| formula | space group | case | functional | remark | result | experimental value |
|---|---|---|---|---|---|---|
| NiAg2Zn5 | I4/mmm | (100) surface plane, d_slab = 10.0 Å | GAM | - | electronic density of states near the Fermi level (within about 0.2 eV) 0.285 states/eV per atom | - |
| Ba2Ag | P-3m1 | (10-10) surface plane, d_slab = 16.4 Å | DFT (PBEsol) | - | electronic density of states near the Fermi level (within about 0.2 eV) 1.025 states/eV per atom | - |
| BaY2Ag3 | P4/mmm | - | OFR2 | - | electronic density of states near the Fermi level (within about 0.2 eV) 0.723 states/eV per atom | - |
| RhAg2F8 | C2/m | (001) surface plane, d_slab = 8.7 Å | DFT (PBEsol) | - | electronic density of states near the Fermi level (within about 0.2 eV) 0.742 states/eV per atom; spin polarisation of the electronic states near the Fermi level -46.82 %; maximum local spin moment 0.741 μB | - |
| florenskyite (TiFeP) | - | (001) surface plane, d_slab = 6.7 Å | DFT (PBEsol) | - | electronic density of states near the Fermi level (within about 0.2 eV) 0.953 states/eV per atom; spin polarisation of the electronic states near the Fermi level -21.63 %; maximum local spin moment 1.554 μB | - |
| CuFeSb | R3m | - | DFT (r2SCAN) | - | electronic density of states near the Fermi level (within about 0.2 eV) 0.486 states/eV per atom; spin polarisation of the electronic states near the Fermi level -21.83 %; maximum local spin moment 3.063 μB | CuFeSb (P4/nmm): ordered moment = 1.5 μB (for Fe, neutron powder diffraction) |
| MgY2Ga2 | P4/mbm | (100) surface plane, d_slab = 7.3 Å | DFT-LDA | doubtful | electronic density of states near the Fermi level (within about 0.2 eV) 1.070 states/eV per atom | - |
| MgAuZn2 | I4/mmm | (100) surface plane, d_slab = 10.1 Å | r2SCAN+SOC | - | electronic density of states near the Fermi level (within about 0.2 eV) 0.296 states/eV per atom | - |
| MnFeS3 | P21/m | (100) surface plane, d_slab = 11.1 Å | DFT (PBEsol) | - | electronic density of states near the Fermi level (within about 0.2 eV) 0.551 states/eV per atom; spin polarisation of the electronic states near the Fermi level -14.08 %; maximum local spin moment 2.931 μB | - |
| HfNi2Ga | Fm-3m | (110) surface plane, d_slab = 4.2 Å | DFT (PBEsol) | - | electronic density of states near the Fermi level (within about 0.2 eV) 0.934 states/eV per atom | - |
| Fe4Pt3Pd2 | C2/m | - | r2SCAN+SOC | - | electronic density of states near the Fermi level (within about 0.2 eV) 0.648 states/eV per atom; maximum local spin moment 3.280 μB; magnitude of the largest atomic orbital magnetic moment 0.098 μB | - |
| Zr4AuGe | P4/mcc | (101) surface plane, d_slab = 4.2 Å | SCAN+rVV10 | - | electronic density of states near the Fermi level (within about 0.2 eV) 1.059 states/eV per atom | - |